{"compound": "ordered Ba1.5Sr0.5GaSbO6", "space_group": "R3m", "method": "r²SCAN", "D_calc [g cm⁻³]": 6.53, "energy relative to the most stable decomposition products [meV/atom]": 44, "cohesive energy per atom [eV atom⁻¹]": 5.04}
{"compound": "Cu8Pt", "space_group": "I4/mmm", "system": "(110) face, slab: large", "method": "r²SCAN", "r²SCAN adsorption energy of H [eV]": -0.34, "r²SCAN adsorption energy of S [eV]": -1.99, "E_ads(H) − E_ads(S) (r2SCAN) [eV]": 1.65}
{"compound": "V3Sr5O13", "space_group": "P63/m", "method": "HSE", "net magnetic moment μ [Bohr magnetons per atom]": 0.00}
{"compound": "InHf2", "space_group": "P63/mmc", "method": "r²SCAN", "shear modulus [GPa]": 59.2, "Young's modulus of elasticity [GPa]": 149}
{"compound": "La3O4", "space_group": "P-3m1", "method": "r²SCAN", "shear modulus [GPa]": 32, "Young's modulus of elasticity [GPa]": 87}
{"compound": "HfTa2O11P2F2", "space_group": "P21", "method": "r2SCAN+rVV10", "D_calc [g cm⁻³]": 5.18, "energy relative to the most stable decomposition products [meV/atom]": 25, "cohesive energy per atom [eV atom⁻¹]": 6.60}
{"compound": "WSeS", "space_group": "Pc", "method": "HSE", "calculated minimum vertical gap between the valence and conduction bands [eV]": 1.94, "measured": "WSeS (alloy, P63/mmc): optical gap = 1.77 eV (1 layer, micro-photoluminescence peak)"}
{"compound": "alpha-TiO", "space_group": "C2/m", "system": "(101) surface", "method": "r²SCAN", "surface energy σ [J m⁻²]": 1.43}
{"compound": "GeSe", "space_group": "Ama2", "method": "r2SCAN+D4", "net magnetic moment μ [Bohr magnetons per atom]": 0.00}
{"compound": "TiPb2O4", "space_group": "P42/mbc", "method": "vdW-DF3-opt2", "E_form [eV atom⁻¹]": -2.10}
{"compound": "Rh2Er3Ge2Si", "space_group": "Cmcm", "method": "r²SCAN", "bulk modulus B0 [GPa]": 118}
{"compound": "NbSi", "space_group": "Cmcm", "method": "r²SCAN", "V/N [Å³ per atom]": 15.3}
{"compound": "CoNi5Cu5ZnH6", "space_group": "Pmmm", "method": "r²SCAN", "D_calc [g cm⁻³]": 8.40, "energy relative to the most stable decomposition products [meV/atom]": 50, "cohesive energy per atom [eV atom⁻¹]": 3.49, "density of states at the Fermi energy [per eV per atom]": 0.35}
{"compound": "FeMnAs", "space_group": "F-43m", "system": "double counting: fixed, kelvin: 600", "method": "r2SCAN+DMFT at 600 K with a fixed double counting, paramagnetic", "charge gap of the paramagnetic DMFT solution [eV]": 0.0, "largest persistent on-site moment along one axis in the paramagnetic DMFT solution [μ_B]": 2.77, "maximum instantaneous local moment along a single axis (DMFT) [μ_B]": 3.16}
{"compound": "Ti5Si4", "space_group": "P41212", "system": "(111) surface", "method": "r²SCAN", "surface energy σ [J m⁻²]": 2.23}
{"compound": "LaLi6Sb2As", "space_group": "R3m", "method": "the study of doping limits (r2SCAN+rVV10, against HSE06's band edges)", "EF − EV at the p-type doping limit [eV]": -0.65, "n-type doping limit below the conduction band minimum [eV]": -0.42}
{"compound": "SbAs2I9", "space_group": "P3", "method": "r2SCAN+rVV10", "net magnetic moment μ [Bohr magnetons per atom]": 0.00}
{"compound": "P4O6", "space_group": "P21/m", "system": "(10-1) face", "method": "r2SCAN+rVV10", "surface energy σ [J m⁻²]": 0.10}
{"compound": "Mo4NbAs4", "space_group": "I4/m", "method": "r²SCAN", "E_form [eV atom⁻¹]": -0.41}
{"compound": "WAsPSe2", "space_group": "P3m1", "method": "G0W0 with spin-orbit coupling", "calculated electronic band gap [eV]": 1.23}
{"compound": "YAuO2", "space_group": "R-3m", "method": "HSE", "net magnetic moment μ [Bohr magnetons per atom]": 0.00}
{"compound": "HfSb2", "space_group": "C2/m", "method": "r2SCAN+rVV10", "bulk modulus B0 [GPa]": 86}
{"compound": "Ta3B2", "space_group": "P4/mbm", "system": "(111) face", "method": "r²SCAN", "surface energy σ [J m⁻²]": 3.47}
{"compound": "Lu2PbS4", "space_group": "Fd-3m", "method": "r2SCAN+rVV10", "V/N [Å³ per atom]": 26.6}